ZrTi$_{3}$O$_{8}$ (No. 21), ε_[001] = +1.5%, uniaxial by DFT (PBEsol) -> lattice constant a 5.369 Å, lattice constant b 9.833 Å, lattice constant c 5.495 Å, density 4.153 g/cm³, mean distance to the nearest neighbour 1.944 Å, shortest distance from Zr to its first shell of neighbours 2.047 Å
RbCl (No. 225), same cell size and shape as KCl by GW (G0W0 from LDA) -> calculated band gap 8.1 eV; vs experimental value: unstrained RbCl (NaCl type, Fm-3m): band gap 8.2 eV
Hf$_{3}$ZrMo$_{8}$ (No. 160) by DFT (PBEsol) -> volume 18 Å³/atom
Sb (No. 194) by MS2 -> mean Fermi velocity 10.90 10⁵ m/s, energy relative to the R-3m structure 124.8 meV/atom
Cu$_{2}$Co$_{3}$Ni$_{3}$ (No. 99) by SevenNet-l3i5 (machine-learned potential) (remark: without LO-TO splitting) -> highest zone-center phonon frequency 306 cm-1
LiMnVO$_{4}$ (No. 63) by PBE+U -> lattice constant a 5.869 Å, lattice constant b 8.834 Å, lattice constant c 6.386 Å; vs experimental value: a = 5.764, b = 8.742, c = 6.363 Å (297 K, diffraction, on the paper's own axes)
AuAg2Sn (Pmm2) by PET-OMAD-S (machine-learned potential) (remark: without LO-TO splitting) -> highest zone-center phonon frequency 175 cm-1
In$_{5}$As$_{4}$Sb (No. 119), +0.75% [100]/[001] shear strain by DFT (PBEsol) -> energy relative to the unstrained cell 0.162 meV/atom, shear stress 0.238 GPa
rock-salt LiCl (No. 225), under biaxial strain of +2% in the (110) plane by PET-OMAD-S (machine-learned potential) (remark: without LO-TO splitting) -> highest zone-center phonon frequency 196 cm-1; vs experimental value: LiCl (Fm-3m): highest zone-centre phonon 201 cm⁻¹ (film, far-infrared transmission)
LaBi2FeO6 (R3) by DFT (PBEsol) (remark: doubtful) -> mean electron effective mass 3.71 m_e
Ti$_{3}$Co$_{3}$Ge$_{2}$Si (No. 189), -4.5% biaxial (0001) strain at constant perpendicular cell length by MACE-MPA-0 (machine-learned potential) -> energy relative to the unstrained cell 76.11 meV/atom, mean in-plane stress, positive in tension -23.01 GPa
BiCrO$_{3}$ (No. 99), under 6 GPa by DFT (PBEsol) -> volume 11 Å³/atom; vs experimental value: BiCrO3 (C2/c) at ambient pressure: volume 11.78 Å³/atom (7 K, diffraction)
MnFeCo$_{3}$Ni$_{3}$ (No. 115) by DFT (PBEsol) -> density of states within about 0.2 eV of the Fermi level 1.116 states/eV per atom, largest spin moment on one atom 2.770 μB
WSTe (No. 186) by HSE06@PBE -> calculated band gap 1.0 eV
TaRuCoAl (No. 99), under biaxial strain of -0.75% in the (001) plane by WC -> density of states within about 0.2 eV of the Fermi level 0.610 states/eV per atom, mean Fermi velocity 3.187 10⁵ m/s
NbTiSi$_{4}$ (No. 38) by PET-OMat-S (machine-learned potential) (remark: without LO-TO splitting) -> highest zone-center phonon frequency 437 cm-1
GaAlAsSb (No. 156) by DFT (PBE) -> calculated band gap 0.3 eV
HfZr$_{2}$TiO$_{8}$ (No. 121), under biaxial strain of -3% in the (110) plane by DFT (PBEsol) -> volume 11 Å³/atom
TiMoRe2 (Fm-3m), -2% biaxial strain in the (110) plane by SCAN -> density of states within about 0.2 eV of the Fermi level 0.298 states/eV per atom, mean Fermi velocity 4.473 10⁵ m/s, energy relative to the unstrained cell 22.63 meV/atom, mean in-plane stress, positive in tension -12.44 GPa
Ga$_{3}$InAlN$_{5}$ (No. 8) by mBJ (remark: doubtful) -> hole mass (harmonic mean over directions) 0.738 m_e
Na$_{2}$OsS$_{4}$ (No. 189) by DFT (PBEsol) (remark: doubtful: it includes the strain energy of another functional's geometry) -> formation energy -0.4 eV/atom
FeTi2P2Cl2 (Cm) by DFT (PBE) (remark: doubtful: the average over energy may be far from the value at the Fermi level itself, and can even change the other way) -> density of states within about 0.2 eV of the Fermi level 0.808 states/eV per atom
V6CN2 (P312) by DFT-LDA -> volume 10 Å³/atom
MgCd$_{2}$ZnO$_{4}$ (No. 156) by DFT (PBE) (remark: doubtful: it includes the strain energy of another functional's geometry) -> formation energy -1.4 eV/atom